Computed values

In the lab, ZrO2 (monoclinic, P21/c) at ambient pressure shows a highest zone-centre phonon of 757 cm⁻¹ (highest Raman-active mode, Raman spectroscopy). Within r2SCAN meta-GGA, c-ZrO₂ (at 16 gigapascals) (remark: without LO-TO splitting) is found to have a highest zone-center phonon frequency of 623 cm⁻¹.

When unstrained NiS (NiAs type, P63/mmc) is measured, the density is 5.5 g/cm³. When unstrained NiS (β, NiAs type, P63/mmc) is measured, a = 3.43, c = 5.31 Å. Within DFT (PBEsol), alpha-NiS (space group P6₃/mmc) (+1% (0001) biaxial strain) is found to have a lattice constant a of 3.440 Å, a lattice constant c of 5.029 Å, a density of 5.848 g/cm³, a mean distance to the nearest neighbour of 2.351 Å, a shortest distance from S to its first shell of neighbours of 2.351 Å and a longest distance from S to its first shell of neighbours of 2.351 Å.

CsLiZnF₄ (space group P4/mmm) was studied in r2SCAN meta-GGA (remark: doubtful: it includes the strain energy of another functional's geometry), where its formation energy equals -2.7 eV per atom.

L12 Fe3Ga (space group Pm-3m) (-2.4% uniaxial strain along [001], other dimensions held) was studied in DFT (PBE) (remark: without LO-TO splitting), where its highest zone-center phonon frequency equals 304 cm⁻¹.

A 2D slab of Cu₂WS₂Se₂ (both in-plane lattice constants changed by +1.6%) was studied in HSEsol, where its calculated smallest direct gap equals 2.645 eV.

Within r2SCAN meta-GGA, ordered Sn₀.₅Ge₀.₅O₂ (space group F4̄3m) is found to have a volume of 25 Å³ per atom.

LaCuCr₃O₈ (space group P3m1) was studied in PBE+U, where its largest spin moment on one atom equals 2.630 μB.

In experiments on Na2SeO4 (Fddd), the density is 3.21 g/cm³ (orthorhombic) and a = 6.099, b = 10.163, c = 12.59 Å (diffraction, on the paper's own axes). Within DFT (PBE), Na₂SeO₄ (space group Fddd) is found to have a density of 3.060 g/cm³, a mean distance to the nearest neighbour of 1.875 Å, a lattice constant a of 6.200 Å, a lattice constant b of 10.35 Å, a lattice constant c of 12.78 Å and a mean distance from the Se site to its 4 nearest neighbours of 1.678 Å.

Within DFT (PBEsol), Ba3Hf2TiO9 (space group P-3m1) is found to have a lattice constant a of 5.802 Å, a lattice constant c of 7.112 Å, a density of 7.694 g/cm³ and a mean distance to the nearest neighbour of 2.196 Å.

Within DFT (PBE), Li₂CoTiO₄ (space group P1) (P1 ordering) (remark: not the ground state) is found to have a density of 4.235 g/cm³, a mean distance to the nearest neighbour of 1.988 Å, a lattice constant a of 5.103 Å, a lattice constant b of 5.891 Å and a lattice constant c of 5.912 Å.

Within DFT (PBE), rutile SnO₂ (space group P4₂/mnm) (-2.4% (110) biaxial strain) is found to have an energy relative to the unstrained cell of 23.63 meV/atom and a mean in-plane stress, positive in tension of -12.81 GPa.

Within DFT (PBEsol), wurtzite HgSe (space group P6₃mc) (with the lattice vectors of CdSe) is found to have a mean distance to the nearest neighbour of 2.628 Å and a mean distance from the Hg site to its 4 nearest neighbours of 2.630 Å.